First-principles data

MACE-MPA-0 (machine-learned potential) gives tetragonal Al2 Pd4 Sc1 Ti1 in No. 123 a formation energy of -0.9 eV atom⁻¹.
WC gives orthorhombic Fe2 Ni1 in No. 65 a magnetic moment of 1.9 μ_B/atom.
r2SCAN+SOC predicts that Pd2InGa in Cmmm has an atomic volume of 16 Å³/atom.
PBEsol+DMFT predicts that tetragonal Pd2 Ta5 in No. 139 has a maximum long-time d-shell magnetic moment in the paramagnetic phase of 0.019 Bohr magnetons, a maximum equal-time d-shell moment of 0.804 Bohr magnetons and a mass enhancement m*/m of 1.004.
PET-OMat-S (machine-learned potential) predicts that MgInAlTe4 in I-4 has a C44 of 17.99 GPa, an isotropic Poisson ratio (VRH) of 0.254, a polycrystalline longitudinal elastic wave velocity v_l of 2.964 km/s, a v_t (polycrystal) of 1.702 km/s and a Debye temperature from elastic constants of 172.1 K.
SOGGA gives tetragonal ordered PbSe₀.₅Te₀.₅ in No. 129 (under biaxial strain of +2.4% in the (001) plane) a calculated electronic band gap of 0.3 eV. In the lab, unstrained PbSe0.5Te0.5 (alloy, Fm-3m) shows a band gap of 0.3 eV (300 K, optical gap).
HSE06+BSE gives monoclinic Be2 F3 I1 in No. 8 an E_b (lowest direct exciton) of 1.511 eV, an optical gap (lowest bright exciton) of 4.762 eV and an index of refraction n at a wavelength of 589 nm accounting for electron-hole attraction of 1.645.
r2SCAN predicts that Ba2CuO3 in Immm has a lowest zone-centre optic mode frequency (negative when imaginary) of 89.16 cm⁻¹.
LDA gives tetragonal Ba1 Ca4 Mg1 in No. 123 a density of states within about 0.4 eV of the Fermi energy of 1.292 states/eV per atom.
PBEsol gives triclinic Ba1 Cu2 Se1 Te3 Ti1 in No. 1 a v_t (polycrystal) of 1.621 km/s and a Debye temperature from elastic constants of 176.1 K.
MACE-MPA-0 (machine-learned potential) gives rhombohedral B4 Ni1 in No. 166 (under biaxial strain of -1% in the (0001) plane) (remark: without LO-TO splitting) a highest Γ-point phonon frequency of 735 cm⁻¹.
HISS gives orthorhombic Ga3 Hf1 Nb2 Ni6 in No. 71 a calculated electronic band gap of 0.0 eV.
r2SCAN+D3(BJ) gives monoclinic C1 F2 Lu1 Sc1 in No. 12 a formation energy of -2.7 eV atom⁻¹.
HSE06+D3 gives SiTe2 in C2/c an atomic volume of 36 Å³/atom.
r2SCAN+rVV10 gives V4GePN2 in P-6m2 a calculated electronic band gap of 0.0 eV.
mBEEF gives L10 CoPt in P4/mmm a density of states within about 0.2 eV of the Fermi energy of 0.751 states/eV per atom, a Fermi-surface average of v_F of 4.693 10⁵ m/s, a spin polarization near the Fermi level of -57.54 % and a maximum spin magnetic moment on a single atom of 2.130 Bohr magnetons. As measured, CoPt (P4/mmm) has an ordered moment of 1.7 μB (for Co, on a powder).